{"formula": "HfPdGa", "sg": "P-6m2", "xc": "DFT-HSE06", "remark": "without LO-TO splitting", "highest zone-center phonon [cm-1]": 235}
{"formula": "Ga2InBSb3P", "sg": "Cm", "case": "+2% biaxial strain in the (010) plane, other dimensions held", "xc": "PET-OMat-S (machine-learned potential)", "lowest optical phonon at the zone centre (negative if imaginary) [cm⁻¹]": 33.35}
{"formula": "rock-salt ZrC", "case": "-3% biaxial strain in the (110) plane", "xc": "DFT-HSE06", "density of states within about 0.2 eV of the Fermi level [states/eV per atom]": 0.107, "energy relative to the unstrained cell [meV/atom]": 41.18, "mean in-plane stress, positive in tension [GPa]": -17.67}
{"formula": "Cu3Au-type Pt3V", "case": "+3% uniaxial strain along [001], other dimensions held", "xc": "MEAM (force field)", "lowest optical phonon at the zone centre (negative if imaginary) [cm⁻¹]": 110.5}
{"formula": "Al2Si2TeS", "sg": "P2/m", "xc": "rVV10", "electron effective mass [m_e]": 0.35}
{"formula": "Nb3HfS6", "sg": "R-3", "xc": "DFT-r2SCAN", "volume [Å³/atom]": 21.4}
{"formula": "rutile SnO2", "sg": "P4_2/mnm", "case": "+2.4% biaxial strain in the (110) plane", "xc": "GLLB-SC", "calculated smallest direct gap [eV]": 2.526, "experiment": "unstrained SnO2 (rutile, P42/mnm): band gap 3.59 eV"}
{"formula": "TiAu2Cs2S4", "sg": "C222", "xc": "DFT-HSE06", "calculated band gap [eV]": 1.90}
{"formula": "ScIr3B2", "sg": "P6/mmm", "xc": "DFT-r2SCAN", "formation energy [eV/atom]": -0.68}
{"formula": "HfSeTe", "sg": "P3m1", "case": "+2% biaxial strain in the (0001) plane", "xc": "optB88-vdW", "remark": "without LO-TO splitting", "highest zone-center phonon [cm-1]": 180}
{"formula": "CuO", "sg": "P3m1", "xc": "DFT-HSE06", "remark": "doubtful: a missing or small moment may come from starting with too little spin, or none", "volume [Å³/atom]": 11.2, "experiment": "CuO (C2/c): volume 10.11 Å³/atom (diffraction)"}
{"formula": "Al4BNAs4", "sg": "R3m", "xc": "B3PW91", "calculated smallest direct gap [eV]": 0.866}
{"formula": "Au8CrZr", "sg": "P4/m", "xc": "PET-OMat-S (machine-learned potential)", "volume [Å³/atom]": 17.8}
{"formula": "PtIr", "sg": "P4/mmm", "xc": "HISS", "remark": "doubtful", "mean Fermi velocity [10⁵ m/s]": 5.518}
{"formula": "Ca4SeTe3", "sg": "Cmmm", "case": "-1.5% uniaxial strain along [010]", "xc": "HSE12s", "calculated smallest direct gap [eV]": 2.299}
{"formula": "AgGdO2", "sg": "R-3m", "xc": "DFT-HSE06", "calculated band gap [eV]": 3.71}
{"formula": "TiMo2Se6", "sg": "C2/m", "case": "on the lattice of Zr2TiSe6", "xc": "r2SCAN+rVV10", "density of states within about 0.2 eV of the Fermi level [states/eV per atom]": 0.412}
{"formula": "SrCsH2F", "sg": "P4/mmm", "case": "on the lattice of CsCaH2F", "xc": "DFT-PBEsol", "lowest optical phonon at the zone centre (negative if imaginary) [cm⁻¹]": -72.63, "mean electronic relative permittivity": 3.351, "long-wavelength refractive index (mean over directions)": 1.831, "birefringence (extraordinary less ordinary index)": 0.004}
{"formula": "InAgMg2Se4", "sg": "I-42m", "case": "+1.5% biaxial strain in the (100) plane, other dimensions held", "xc": "DFT-PBEsol", "calculated smallest direct gap [eV]": 0.983}
{"formula": "B4P2AsSb", "sg": "P-4m2", "xc": "DFT (LDA)", "formation energy [eV/atom]": -0.06}
{"formula": "CuInTe2", "sg": "I-42d", "case": "-1.5% biaxial strain in the (110) plane, other dimensions held", "xc": "DFT-HSE06", "mean distance to the nearest neighbour [Å]": 2.630, "shortest distance from Cu to its first shell of neighbours [Å]": 2.578, "longest distance from Cu to its first shell of neighbours [Å]": 2.584}
{"formula": "CrNaCsCl6", "sg": "P312", "case": "on the lattice of CsNaMoCl6", "xc": "DFT-r2SCAN", "magnetic moment [μB/atom]": 0.22}
{"formula": "LaHI2", "sg": "R3m", "xc": "rVV10", "remark": "without LO-TO splitting", "highest zone-center phonon [cm-1]": 869}
{"formula": "InBSb2", "sg": "P-4m2", "case": "+2% uniaxial strain along [100], other dimensions held", "xc": "vdW-DF-cx", "density of states within about 0.2 eV of the Fermi level [states/eV per atom]": 0.115, "energy relative to the unstrained cell [meV/atom]": 2.845, "uniaxial stress, positive in tension [GPa]": 1.688}
{"formula": "Pb4S2SeTe", "sg": "P4mm", "case": "+4.5% uniaxial strain along [100], other dimensions held", "xc": "PET-OMAD-S (machine-learned potential)", "energy relative to the unstrained cell [meV/atom]": 12.71, "uniaxial stress, positive in tension [GPa]": 3.057}
{"formula": "PtLaCa", "sg": "Cmcm", "xc": "SevenNet-l3i5 (machine-learned potential)", "volume [Å³/atom]": 31.1}
{"formula": "PtAg", "sg": "P-6m2", "xc": "TPSS", "volume [Å³/atom]": 16.0}
{"formula": "TiBaN2", "sg": "P4/nmm", "xc": "PET-OMAD-S (machine-learned potential)", "bulk modulus [GPa]": 107}
{"formula": "CsBe4As3", "sg": "P4/mmm", "xc": "DFT (LDA)", "remark": "doubtful: it includes the strain energy of another functional's geometry", "formation energy [eV/atom]": -0.27}
{"formula": "PtZnSb", "sg": "F-43m", "xc": "DFT-HSE06", "formation energy [eV/atom]": -0.56}
{"formula": "Sc3Cu2Zn", "sg": "P4/mmm", "case": "+1% uniaxial strain along [110]", "xc": "DFT-r2SCAN", "lowest optical phonon at the zone centre (negative if imaginary) [cm⁻¹]": 101.8}
{"formula": "CaCsSbBr6", "sg": "P312", "xc": "DFT-HSE06", "calculated band gap [eV]": 3.87}